First-principles data

Task: estimate the PET-OMat-S (machine-learned potential) result for Ba4GeBr4 (space group P-43m).
Answer: elastic constant C11 25.57 GPa, elastic constant C12 20.53 GPa and elastic constant C44 -2.24 GPa

Q: What does GGA-PBEsol give for FePdNi6 (space group P4/mmm)?
A: The lattice constant a is 3.542 Å, the lattice constant c is 7.047 Å, the density is 9.664 g/cm³, the mean distance to the nearest neighbour is 2.460 Å, the shortest distance from Ni to its first shell of neighbours is 2.445 Å and the longest distance from Ni to its first shell of neighbours is 2.552 Å.

Q: What does GGA-PBEsol give for Na3BiO4 (space group Cmmm) (biaxial ε_∥ = -2.4%, (001) plane) (remark: without LO-TO splitting)?
A: The top optical phonon is 567 cm⁻¹.

Task: estimate the GGA-PBE result for Ge3N4 (space group I-43d).
Answer: volume 11.8 Å³ per atom

Q: What does GGA-PBEsol give for TaNb3AsP3 (space group Pmm2) (+0.75% [100] uniaxial strain)?
A: The longest distance from Ta to its first shell of neighbours is 2.543 Å and the mean transverse strain is -0.235 %.

Task: estimate the PBEsol+SOC result for WSi2 (space group Fm-3m) (remark: doubtful: it includes the strain energy of another functional's geometry).
Answer: energy relative to the P6222 structure 832.8 meV/atom

Task: estimate the MACE-MPA-0 (machine-learned potential) result for LaAlO3 (space group P3m1).
Answer: volume 13.8 Å³ per atom
Experimentally, LaAlO3 (Pm-3m) has a volume of 11.08 Å³/atom (diffraction).

Task: estimate the GLLB-SC result for Mg4SSeTe2 (space group Pm).
Answer: computed smallest direct gap 3.429 eV

Q: What does GGA-PBEsol give for Al4PSb3 (space group Pmm2) (biaxial ε_∥ = -1%, (001) plane)?
A: The volume is 26.6 Å³ per atom.

Q: What does LAK give for TaWC2 (space group Pmm2)?
A: The volume is 11.2 Å³ per atom.

Task: estimate the LDA result for La2Co3 (space group Cmce) (biaxial ε_∥ = +2%, (001) plane).
Answer: density of states within about 0.2 eV of the Fermi level 1.010 states/eV per atom, spin polarisation near the Fermi level -33.90 % and largest spin moment on one atom 0.796 μB
Measurements on unstrained La2Co3 (Cmce) find an ordered moment of 0.35 μB (powder, for Co, neutron diffraction).

Task: estimate the GLLB-SC result for Zn3S2Se (space group P3m1) (-1.2% biaxial strain in the (11-20) plane).
Answer: mean electron mass 0.17 electron masses

Task: estimate the GGA-PBE result for Al2PAs (space group R3m).
Answer: lattice constant a 3.971 Å, lattice constant c 19.46 Å, density 2.997 g/cm³ and mean distance to the nearest neighbour 2.410 Å

Task: estimate the HSE06@PBE result for Zn2SSe (space group P3m1).
Answer: computed smallest direct gap 2.602 eV

Q: What does WC give for RuFeTe4 (space group P2/m)?
A: The energy of formation is -0.17 eV per atom.

Task: estimate the GGA-PBEsol result for Ga4Al3P7 (space group R3m).
Answer: mean electron mass 0.36 electron masses

Task: estimate the revPBE+D3(BJ) result for a sheet of Bi4S3Te3.
Answer: computed smallest direct gap 1.438 eV

Task: estimate the GGA-PBEsol result for KNbO3 (space group P4mm) (+2.4% uniaxial strain along [100]).
Answer: lattice constant c 4.027 Å, density 4.612 g/cm³, mean distance to the nearest neighbour 2.109 Å, shortest distance from K to its first shell of neighbours 2.781 Å, longest distance from K to its first shell of neighbours 2.929 Å and mean transverse strain -0.566 %
Measurements on unstrained KNbO3 (orthorhombic, Amm2) find a density of 4.617 g/cm³. Measurements on unstrained KNbO3 (tetragonal, P4mm) find a = 3.997, c = 4.064 Å (phase above 224 C).

Q: What does r²SCAN+D3(BJ) give for Bi2In4SeTe8 (space group Cm)?
A: The energy of formation is -0.36 eV per atom.

Q: What does GGA-PBE give for LaNdH6 (space group R-3m) (-3% [11-20] uniaxial strain)?
A: The net moment is 0.39 μB per atom.

Task: estimate the GGA-PBE result for Mn2SSe (space group P3m1) (+1.6% (10-10) biaxial strain, out-of-plane dimension fixed) (remark: not the ground state).
Answer: largest spin moment on one atom 4.750 μB, energy relative to the unstrained cell 4.106 meV/atom and mean in-plane stress, positive in tension 1.770 GPa

Task: estimate the r²SCAN result for ZrSiO4 (space group Ima2) (3 GPa) (remark: doubtful).
Answer: hole mass (harmonic mean over directions) 2.569 m_e

Task: estimate the GGA-PBEsol result for alpha-Li3N (biaxial ε_∥ = +1%, (0001) plane).
Answer: volume 11.1 Å³ per atom
Experiment gives unstrained Li3N (P6/mmm) a volume of 11.36 Å³/atom (diffraction).

Q: What does GGA-PBEsol give for Mg2Zn4Se3Te3 (space group P3m1)?
A: The energy of formation is -0.65 eV per atom.